| compound | symmetry | case | experiment | theory | remark | result |
|---|---|---|---|---|---|---|
| Ga2Ge2O7 | P21/c | - | - | GW (G0W0 from r2SCAN) | - | calculated widest gap near the Fermi level 5.173 eV; calculated gap between filled and empty levels 5.173 eV |
| ScZr8(10-10) slab | P6/mmm | 14.9 Å thick | - | HSE06 | doubtful: it includes the strain energy of another functional's geometry | surface energy 2.07 J/m2 |
| ScCo2C | P6_222 | neutral cobalt vacancy (V_{Co}), 36-atom cell, chemical potentials of the pure elements | - | r2SCAN | - | formation energy 0.95 eV |
| SrPdRuGe2 | I-4m2 | - | - | r2SCAN | - | density of states within about 0.2 eV of the Fermi level 0.311 states/eV per atom |
| La4InCl5 | C2/m | neutral chlorine vacancy (V_{Cl}) (site 2 of 3), 30-atom supercell | - | r2SCAN | - | density of states within about 0.4 eV of the Fermi level 0.584 states/eV per atom |
| Ruddlesden-Popper Sr2TiO4(100) slab | - | 7.7 Å thick | bulk Sr2TiO4 (Ruddlesden-Popper n=1 layered perovskite, tetragonal, I4/mmm): band gap = 3.33 eV (powder, UV-Vis diffuse reflectance) | HISS | - | calculated band gap 4.35 eV |
| BaPtGa | P213 | (001) surface, 6.8 Å film | - | TM | doubtful: it includes the strain energy of another functional's geometry | surface energy 0.91 J/m2 |
| Cr5Fe3 | Cmmm | - | - | r2SCAN | - | density of states within about 0.2 eV of the Fermi level 0.635 states/eV per atom; spin polarisation near the Fermi level 16.46 %; largest spin moment on one atom 2.695 μB |
| SrAuP | P-6m2 | (11-20) surface, 6.4 Å film | - | PBEsol | - | work function 3.63 eV |
| Cu2VSeS3 | Cm | - | - | vdW-DF | - | calculated band gap 0.00 eV |
| ZrPd2Al5(100) slab | I4/mmm | 6.1 Å thick | - | r2SCAN | - | work function 4.55 eV |
| In4Al3Sb7 | Cm | neutral Al vacancy (site 1 of 3), 42-atom cell, from the pure elements | - | LDA | doubtful: it includes the strain energy of another functional's geometry | formation energy 2.45 eV |
| V3InC2 | P6_3/mmc | neutral indium vacancy (Vac_{In}), 48-atom cell, chemical potentials of the pure elements | - | r2SCAN | - | formation energy 1.27 eV |
| PtS2Cl2 | C2/m | - | - | LDA | doubtful | hole mass (harmonic mean over directions) 0.457 m_e |
| ScNbB3(001) slab | Cmcm | 10.9 Å thick | - | PBEsol | - | surface energy 3.52 J/m2 |
| Ag2In | I41/amd | (001) surface, 12.6 Å film | - | PBEsol | - | work function 4.30 eV |